{"formula": "Pd", "sg": "Fm-3m", "case": "at 2 GPa", "xc": "r2SCAN meta-GGA", "density of states within about 0.2 eV of the Fermi level [states/eV per atom]": 2.038, "mean Fermi velocity [10⁵ m/s]": 2.920, "Drude plasma energy (mean over directions) [eV]": 7.360, "resistivity times mean free path, ρλ (mean over directions) [10⁻¹⁶ Ω m²]": 4.445, "experimental value": "Pd (Fm-3m) at ambient pressure: plasma energy = 6.5 eV (crystalline, Drude fit)"}
{"formula": "WZrC2", "sg": "P-6m2, No. 187", "xc": "r2SCAN+rVV10", "density of states within about 0.2 eV of the Fermi level [states/eV per atom]": 0.148}
{"formula": "rock-salt CaS", "sg": "Fm-3m", "case": "+2% uniaxial strain along [001]", "xc": "PBE0@PBE", "calculated band gap [eV]": 4.2, "experimental value": "unstrained CaS (Fm-3m): band gap = 4.4 eV (indirect)"}
{"formula": "Ba4TeS3", "sg": "Pm-3m, No. 221", "xc": "DFT (PBEsol)", "shear modulus (Hill average) [GPa]": 23.30, "Young's modulus (Hill average) [GPa]": 58.83, "highest zone-centre vibration of the computed cell [cm⁻¹]": 153.0, "energy of mixing from BaS and BaTe in the Fm-3m structure [meV/atom]": 74.66, "Poisson's ratio (Hill average)": 0.262, "longitudinal speed of sound in a polycrystal [km/s]": 3.946}
{"formula": "hcp cadmium", "xc": "PET-OMat-S (machine-learned potential)", "volume [Å³ per atom]": 23, "experimental value": "volume = 21.59 Å³/atom (diffraction)"}
{"formula": "rhombohedral aluminum carbide", "sg": "R-3m, No. 166", "case": "-1.6% isotropic strain within the (0001) plane", "xc": "DFT (PBEsol)", "strain normal to the (0001) plane [%]": 0.481}
{"formula": "LiZnP", "sg": "F-43m", "xc": "DFT (PBEsol)", "calculated band gap [eV]": 1.1, "experimental value": "band gap = 2.04 eV (optical measurement at room temperature)"}
{"formula": "HfSiC2", "sg": "P3m1, No. 156", "case": "-2.4% strain along the [1-100] axis, no transverse cell relaxation", "xc": "DFT (PBEsol)", "calculated band gap [eV]": 1.1}
{"formula": "RuNbCN", "sg": "R3m", "xc": "DFT (PBEsol)", "formation energy [eV per atom]": -0.3}
{"formula": "Al2NP", "sg": "P3m1", "xc": "DFT-LDA", "remark": "without LO-TO splitting", "highest zone-center phonon frequency [cm⁻¹]": 659}
{"formula": "TiSiC2", "sg": "P-4m2", "case": "-1% biaxial strain in the (110) plane", "xc": "DFT (PBE)", "hole mass (harmonic mean over directions) [m_e]": 1.183}
{"formula": "D022 Ga3Ta", "case": "-1.2% isotropic strain within the (001) plane", "xc": "PET-MAD-S 1.6 (machine-learned potential)", "energy relative to the unstrained cell [meV/atom]": 3.854, "mean in-plane stress, positive in tension [GPa]": -3.422}
{"formula": "Hf2Si", "sg": "I4/mcm", "xc": "DFT-LDA", "volume [Å³ per atom]": 18}
{"formula": "rock-salt sodium chloride", "xc": "PBE+D3(BJ)", "hole mass (harmonic mean over directions) [m_e]": 1.287}
{"formula": "YC6", "sg": "Pm-3m, No. 221", "case": "at the lattice parameters of YB6", "xc": "r2SCAN meta-GGA", "mean distance to the nearest neighbour [Å]": 1.543, "mean distance from the C site to its 5 nearest neighbours [Å]": 1.836}
{"formula": "hexagonal zinc sulphide", "case": "+1.5% isotropic strain within the (0001) plane", "xc": "HSE06@PBE", "calculated smallest direct gap [eV]": 3.402, "experimental value": "unstrained ZnS (P63mc): band gap = 3.87 eV"}